hybrid DFT (HSE06) predicts that monoclinic Li4MnGeO6 (C2) has a calculated minimum vertical gap between the valence and conduction bands of 4.50 eV.
DFT (r2SCAN) predicts that monoclinic AlPO4·2H2O (P21/c) has a calculated minimum vertical gap between the valence and conduction bands of 6.39 eV.
hybrid DFT (HSE06) predicts that Gd2MoO6 (I41/acd) has a calculated minimum vertical gap between the valence and conduction bands of 3.87 eV. Experiment gives Gd2MoO6 (C2/c) a band gap of 3.28 eV (powder, absorption edge from reflection spectrum).
hybrid DFT (HSE06) gives monoclinic C13H16O4 (P21) a calculated minimum vertical gap between the valence and conduction bands of 5.60 eV and a calculated band-gap energy (incl. SOC) of 5.53 eV.
r²SCAN+rVV10 predicts that tetragonal Ba4PbS5 (I4) has a calculated minimum vertical gap between the valence and conduction bands of 2.77 eV and a calculated band-gap energy (incl. SOC) of 2.54 eV.
r²SCAN+rVV10 predicts that tetragonal Cs2Ca2InCl7 (I4/mmm) has a calculated minimum vertical gap between the valence and conduction bands of 4.71 eV.
hybrid DFT (HSE06) predicts that monoclinic Na3PuCl8 (P2) has a calculated minimum vertical gap between the valence and conduction bands of 2.46 eV.
r²SCAN+rVV10 predicts that orthorhombic Ag5PSe4Br2 (Amm2) has a calculated minimum vertical gap between the valence and conduction bands of 1.33 eV.
hybrid DFT (HSE06) gives NaCoAsCl6 (P312) a calculated minimum vertical gap between the valence and conduction bands of 3.70 eV.
hybrid DFT (HSE06) predicts that trigonal Rb3Cu2MgBr9 (P-3m1) has a calculated minimum vertical gap between the valence and conduction bands of 0.17 eV.
hybrid DFT (HSE06) predicts that NaScZrO4 (Pmc21) has a calculated minimum vertical gap between the valence and conduction bands of 5.49 eV and a calculated band-gap energy (incl. SOC) of 5.47 eV.
hybrid DFT (HSE06) predicts that Fr2PdI2Cl4 (I4/mmm) has a calculated minimum vertical gap between the valence and conduction bands of 1.77 eV, a calculated band-gap energy (incl. SOC) of 1.36 eV and a calculated smallest direct gap including spin–orbit coupling (SOC) of 1.61 eV.
hybrid DFT (HSE06) gives Li2Mn(CO3)(SO4) (P21/m) a calculated minimum vertical gap between the valence and conduction bands of 5.84 eV.
r²SCAN+rVV10 gives trigonal RbAgAl2Br8 (P-3) a calculated minimum vertical gap between the valence and conduction bands of 3.76 eV.
r²SCAN+U+rVV10 predicts that tetragonal Tl5CoCl8 (I-4m2) has a calculated minimum vertical gap between the valence and conduction bands of 0.61 eV and a calculated band-gap energy (incl. SOC) of 0.61 eV.
hybrid DFT (HSE06) gives trigonal LiSnSbCl6 (P312) a calculated minimum vertical gap between the valence and conduction bands of 3.05 eV, a calculated band-gap energy (incl. SOC) of 2.52 eV and a calculated smallest direct gap including spin–orbit coupling (SOC) of 2.98 eV.
hybrid DFT (HSE06) predicts that orthorhombic In2VCl5 (Imm2) has a calculated minimum vertical gap between the valence and conduction bands of 2.16 eV.
hybrid DFT (HSE06) gives monoclinic RbBiGeO4 (P21/m) a calculated minimum vertical gap between the valence and conduction bands of 4.57 eV, a calculated band-gap energy (incl. SOC) of 4.17 eV and a calculated smallest direct gap including spin–orbit coupling (SOC) of 4.17 eV.
hybrid DFT (HSE06) predicts that monoclinic GdY3S6 (P21/m) has a calculated minimum vertical gap between the valence and conduction bands of 1.85 eV.
hybrid DFT (HSE06) gives monoclinic Cr3O5(OH) (Cm) a calculated minimum vertical gap between the valence and conduction bands of 0.40 eV.
hybrid DFT (HSE06) gives C14H15NO5S (Cc) a calculated minimum vertical gap between the valence and conduction bands of 3.64 eV and a calculated band-gap energy (incl. SOC) of 3.64 eV.
hybrid DFT (HSE06) gives monoclinic MnCmTeO6 (C2/c) a calculated minimum vertical gap between the valence and conduction bands of 3.05 eV and a calculated band-gap energy (incl. SOC) of 2.97 eV.
hybrid DFT (HSE06) gives rhombohedral NaYbS2 (R-3m) a calculated minimum vertical gap between the valence and conduction bands of 2.24 eV.
hybrid DFT (HSE06) predicts that triclinic C8H10KNO6S (P-1) has a calculated minimum vertical gap between the valence and conduction bands of 4.72 eV and a calculated band-gap energy (incl. SOC) of 4.65 eV.
r²SCAN+rVV10 gives monoclinic NaOsBr5 (C2/c) a calculated minimum vertical gap between the valence and conduction bands of 0.35 eV and a calculated band-gap energy (incl. SOC) of 0.37 eV.
hybrid DFT (HSE06) predicts that monoclinic Cu3(P2O7)2 (P21/c) has a calculated minimum vertical gap between the valence and conduction bands of 0.35 eV.
r²SCAN+rVV10 gives La6RuI10 (P-1) a calculated minimum vertical gap between the valence and conduction bands of 0.34 eV and a calculated band-gap energy (incl. SOC) of 0.31 eV.
hybrid DFT (HSE06) predicts that triclinic LiFeHP2O7 (P-1) has a calculated minimum vertical gap between the valence and conduction bands of 4.31 eV.
DFT (r2SCAN) predicts that monoclinic CsCO2N6 (P21/c) has a calculated minimum vertical gap between the valence and conduction bands of 3.46 eV.
DFT (r2SCAN) predicts that hexagonal yttrium fluorocarbonate (P-62m) has a calculated minimum vertical gap between the valence and conduction bands of 5.64 eV.
r²SCAN+rVV10 predicts that orthorhombic CsCdHSe2 (Cmme) has a calculated minimum vertical gap between the valence and conduction bands of 2.59 eV.
hybrid DFT (HSE06) predicts that monoclinic LiBS2O8 (Pc) has a calculated minimum vertical gap between the valence and conduction bands of 8.54 eV and a calculated band-gap energy (incl. SOC) of 8.53 eV.